Calculations on Hf3SSe3Te2 [Cm] (-1.6% biaxial strain in the (100) plane) with HSE06+D3(BJ) yield a theoretical Eg (direct) of 0.493 eV.
With HSE06, we obtain for CaZnSSe [P6_3mc] a theoretical Eg (direct) of 2.588 eV and a reciprocal of the direction-averaged inverse hole effective mass of 0.506 m_e.
With revPBE0, we obtain for Zr3Pt2S7Se3 [P3m1] a theoretical Eg (direct) of 2.013 eV.
Calculations on Pb5GeO8 [P-1] (+2% biaxial strain in the (001) plane) with HSE06 yield a theoretical Eg (direct) of 3.304 eV.
With HSE06, we obtain for K2NiF4-type Sr2HfO4 a theoretical Eg (direct) of 5.466 eV.
With mBEEF, we obtain for C8H4Cr2O8P2 [Cmce] a theoretical Eg (direct) of 2.303 eV.
With HSE06, we obtain for C24H56BiI9N4 [P-1] (+3% uniaxial strain along [010], other dimensions held) a theoretical Eg (direct) of 2.907 eV, a reciprocal of the direction-averaged inverse hole effective mass of 3.082 m_e and a strain energy of 0.049 meV/atom. As measured, unstrained C24H56BiI9N4 (P-1) has an optical gap of 1.58 eV (absorption onset).
With HSE06, we obtain for post-perovskite magnesium metagermanate (-1% biaxial strain in the (001) plane) a theoretical Eg (direct) of 4.934 eV. In experiments on unstrained MgGeO3 (Pbca), the optical gap is 5.68 eV (polycrystal, 295 K, diffuse reflectance).
Calculations on C6H6N2O2S [P-1] with r2SCAN+D3(BJ) yield a theoretical Eg (direct) of 2.972 eV.
With DD-r2SCANH, we obtain for CBr2Se4 [Pna2_1] a theoretical Eg (direct) of 2.948 eV.
Calculations on ScSb3Se4Te2 [Cm] (-3% uniaxial strain along [010], other dimensions held) with HSE06+D3 yield a theoretical Eg (direct) of 1.179 eV.
With PBEsol, we obtain for Cd4SnO5 [I4] a theoretical Eg (direct) of 1.664 eV.
With HSE06+D3, we obtain for C5H7F2N5 [Pnma] a theoretical Eg (direct) of 4.519 eV.
Calculations on C18H8O4 [P2_1/c] with SCC-DFTB+LJ (tight binding) yield a theoretical Eg (direct) of 2.846 eV.
With HSE06@PBE, we obtain for Mg3Cd2Zn3S8 [Cm] (at 12 GPa) a theoretical Eg (direct) of 3.309 eV.
With LDA, we obtain for Kr (krypton) [Fm-3m] (at 1.5 GPa) a theoretical Eg (direct) of 6.795 eV. When Kr (solid, Fm-3m) at ambient pressure is measured, the band gap is 11.7 eV (from Wannier series limit, n=2 and 3 lines, optical exciton series).